Simulation summary

compound  space group  system  functional  result  experiment
Ta4FeCo  I422, no. 97  neutral cobalt-site vacancy (V_Co), 24-atom cell  HISS  N(E) within ~0.4 eV of E_F 0.687 states/eV per atom  -
MgCdSSe  Cm, no. 8  neutral selenium on the sulfur site (Se_S) (next to 2 Cd and 2 Mg), 36-atom cell  HSE  calculated largest E_g near the Fermi energy 2.612 eV; calculated electronic gap between occupied and empty levels 2.612 eV  -
ThCr2Si2-type ErFe2Ge2  I4/mmm, no. 139  -  GGA-PBEsol  magnetization M 0.83 μ_B/atom  -
CaBSi  P-6m2, no. 187  -  GGA-PBEsol  formation enthalpy -0.41 eV/atom  -
CaMgPd2Ga2  P-3m1, no. 164  -  r²SCAN  unit-cell parameter a 4.377 Å; length of lattice vector c 6.877 Å  -
Ti6CoSe2(10-10)  P-62m, no. 189  11.9 Å film  r²SCAN  magnetization M 0.22 μ_B/atom  -
Si3Ge2Sn  Cm, no. 8  nitrogen at the germanium position (N_Ge) (next to 1 Ge, 1 Si and 2 Sn), 1 in 12  r²SCAN  unit-cell parameter a 13.22 Å; lattice parameter b 3.968 Å; length of lattice vector c 5.677 Å; mean dopant-site bond length (CN = 4) 2.167 Å; ΔV_atom/V_atom -3.189 %  -
Sc3ZrSn2N2  P3m1, no. 156  neutral tin-site vacancy (V_Sn) (next to 3 Sc, 6 Sn and 3 Zr), 32-atom cell  r²SCAN  average outward relaxation of the first-neighbor shell around the defect -0.006 Å; greatest distance moved by any host atom 0.081 Å  -
TaNb2Rh3  P4/mmm, no. 123  -  optB88-vdW  N(E) within ~0.4 eV of E_F 0.816 states/eV per atom  -
Ba2YNbO6  Fm-3m, no. 225  -  HSE06@PBE  calculated minimum direct energy gap 4.880 eV  band gap 3.8 eV (powder, diffuse reflectance)
La8Bi2AsP3Te2  C2/m, no. 12  -  r²SCAN  density 6.387 g/cm3; average nearest-neighbor distance 3.104 Å; unit-cell parameter a 15.40 Å; lattice parameter b 8.890 Å; length of lattice vector c 9.022 Å; lattice parameter β (conventional cell) 124.7 °  -
CsTl2NbSe4  I-42m, no. 121  -  HSE  calculated bandgap 3.00 eV  -